{"formula": "SiTe", "sg": "C2", "case": "uniaxial strain ∥ [100]: +1%, transverse dimensions constant", "xc": "HSE06+D3", "calculated smallest direct gap [eV]": 1.117, "strain energy per atom [meV atom⁻¹]": 0.751, "uniaxial stress (tension positive) [GPa]": 0.382}
{"formula": "FeIr2Mg", "sg": "Fm-3m", "xc": "DFT-HSE06", "D(E) averaged from about 0.2 eV below to about 0.2 eV above E_F [states/eV per atom]": 0.270, "spin polarization near E_F [%]": 15.85, "maximum site-projected spin moment [μB]": 3.575}
{"formula": "Ta", "sg": "Fm-3m", "expt.": "Ta (P-421m): volume = 18.44 Å³/atom (295 K, diffraction)", "xc": "MACE-MPA-0 (machine-learned potential)", "atomic volume [Å³ per atom]": 18.6}
{"formula": "CaCr2O8Sr", "sg": "I-4m2", "xc": "DFT-PBEsol", "Voigt–Reuss–Hill shear modulus [GPa]": 24.35, "polycrystalline Young's modulus (Hill) [GPa]": 65.40, "C11 [GPa]": 128.0, "C12 [GPa]": 19.01, "C13 [GPa]": 41.79}
{"formula": "cubic CaSiO3 perovskite", "sg": "Pm-3m", "case": "-2.25% biaxial strain in the (001) plane", "xc": "DFT-r2SCAN", "remark": "doubtful", "m_h* (harmonic average over directions) [m_0]": 0.893}
{"formula": "Cu2Cr3SbSe8", "sg": "R-3m", "case": "spins up-up-down", "xc": "DFT-HSE06", "maximum site-projected spin moment [μB]": 3.028}
{"formula": "Fe3MoTa4", "sg": "I4/mmm", "xc": "DFT-PBEsol", "magnetic moment per atom [μB/atom]": 0.22}
{"formula": "Pb2S3", "sg": "C2/c", "xc": "M06-SX", "calculated E_gap [eV]": 1.39}
{"formula": "Br5CuFr2", "sg": "P4/mmm", "xc": "mBEEF", "calculated E_gap [eV]": 0.00}
{"formula": "S4TaV", "sg": "Pnc2", "xc": "r2SCAN+SOC", "D(E) averaged from about 0.4 eV below to about 0.4 eV above E_F [states/eV per atom]": 0.646}
{"formula": "BiIrO4", "sg": "C2/c", "xc": "MACE-MPA-0 (machine-learned potential)", "lowest optical-branch frequency at the BZ center (negative for an imaginary mode) [cm^-1]": 55.40}
{"formula": "Sr2AsI", "sg": "R-3m", "xc": "DFT-PBEsol", "C13 [GPa]": 17.93, "C33 [GPa]": 42.91, "C44 [GPa]": 18.15, "Poisson's ratio from the Hill-averaged bulk and shear moduli": 0.245, "polycrystalline P-wave velocity [km/s]": 3.439, "v_t (polycrystal) [km/s]": 2.000}